trigonal Hf2TiGeC4 (space group P3m1) / PBEsol+DMFT / maximum PM-phase persistent d-shell moment 0.000 Bohr magnetons / max. d-shell μ_inst 1.462 Bohr magnetons
hexagonal VSe2 (space group P63/mmc), with the lattice vectors of VS2 / LDA / magnetic moment 0.00 μB/atom
orthorhombic CaPd2Al (space group Pmmn) / PET-OMat-S (machine-learned potential) / minimum optical phonon frequency ω_min at the Γ point (imaginary modes negative) 71.46 1/cm
tetragonal Pd5AgS (space group P4/mmm), with the lattice vectors of Pd5AgSe / PBEsol / phonon resistivity ρ_ph perpendicular to c at room temperature 21.57 micro-ohm cm / phonon-limited electrical resistivity ρ_c at room temperature 17.91 micro-ohm cm / λ_e-ph 0.282 / electron mean free path at room temperature 7.960 nm
Li10N3Br (space group P-6m2), +1% biaxial strain in the (0001) plane / DSH / calculated minimum direct energy gap 3.554 eV
tetragonal Ti3Cu2 (space group I4/mmm) / HSE12s+SOC / density of states N(E) averaged over approximately E_F ± 0.2 eV 0.791 states/eV per atom
orthorhombic Ba4SbBr5 (space group Immm) / PET-OMat-S+D3(BJ) (machine-learned potential) / bulk modulus B_0 22 GPa
tetragonal TiCu2Al (space group P4mm) / MACE-MPA-0 (machine-learned potential) (remark: without LO-TO splitting) / ω_max(Γ) 293 1/cm
rocksaline MgMoN2, -1% strain applied along the [0001] axis / r2SCAN / ΔE vs. the undeformed cell 1.719 meV per atom / uniaxial stress (tension positive) -5.423 GPa
Sr2TaNbO7 (space group Cm) / TPSS (remark: doubtful: it includes the strain energy of another functional's geometry) / ΔE_f -2.96 eV per atom
cubic Pd3In (space group Pm-3m), -1.6% strain applied along the [110] axis / r2SCAN / density of states N(E) averaged over approximately E_F ± 0.2 eV 0.720 states/eV per atom / mean magnitude of the group velocity on the Fermi surface 3.934 10⁵ m/s / ΔE vs. the undeformed cell 1.403 meV per atom / uniaxial stress (tension positive) -1.966 GPa
monoclinic Pd2Te2IBr3 (space group Pm) / r²SCAN+D3(BJ) / calculated density 6.283 g/cm3 / mean nearest-neighbor separation 2.700 Å / cell length a 6.832 Å / lattice parameter b 3.913 Å / lattice parameter c 8.878 Å / β angle of the conventional unit cell 111.7 °
tetragonal Mg2Sc2Cu (space group I4/mmm) / HSE06 / stiffness matrix element C33 62.35 GPa / stiffness matrix element C44 57.73 GPa / Poisson's ratio from the Hill-averaged bulk and shear moduli 0.234 / aggregate compressional wave velocity V_P 5.709 km/s / transverse acoustic velocity v_T in polycrystalline form 3.365 km/s / elastic-constant Debye temperature T_D 402.8 K
orthorhombic BaCaLa2O5 (space group Immm) / r2SCAN (remark: without LO-TO splitting) / ω_max(Γ) 685 1/cm
hexagonal Mn3Sn (space group P63/mmc) / r2SCAN / magnetic moment 2.80 μB/atom
Na2AcLaSe4 (space group P2/m) / PBEsol (remark: without LO-TO splitting) / ω_max(Γ) 174 1/cm
trigonal GaAl2NP2 (space group P3m1), under biaxial strain of +0.5% in the (0001) plane / r2SCAN / calculated minimum direct energy gap 0.580 eV
Rb2SrCd2S4 (space group C2/m), +2% biaxial strain in the (001) plane / r2SCAN (remark: without LO-TO splitting) / ω_max(Γ) 289 1/cm
hexagonal YZrCu2Ga2 (space group P-6m2) / HSE06 / density of states N(E) averaged over approximately E_F ± 0.2 eV 0.637 states/eV per atom / arithmetic mean of the Voigt and Reuss shear moduli 60.41 GPa / Hill-averaged Young's modulus 150.1 GPa / stiffness matrix element C11 203.7 GPa / stiffness matrix element C12 52.10 GPa / stiffness matrix element C13 62.37 GPa
trigonal Ge3Ga3Sb3SeS2 (space group P31m), +1% strain applied along the [11-20] axis / rVV10 / calculated minimum direct energy gap 0.566 eV
tetragonal Cu2CdGeTe4 (space group I-42m) / PET-OMat-S+D3(BJ) (machine-learned potential) / minimum optical phonon frequency ω_min at the Γ point (imaginary modes negative) 31.13 1/cm
delta-GaSe (space group P63mc), -2% uniaxial strain along [1-100] / HSE06+D3(BJ) / calculated minimum direct energy gap 2.058 eV; vs observed: GaSe (P63mc): band gap 3.5 eV (film, 1 layer, 77 K, scanning tunnelling spectroscopy)
Rb2LiYBr6 elpasolite (space group Fm-3m) / mBEEF / calculated band gap E_g 4.86 eV
ScGaAlN3 (space group I4mm) / PET-MAD-S 1.6+D3(BJ) (machine-learned potential) / volume per atom 9.6 A^3/atom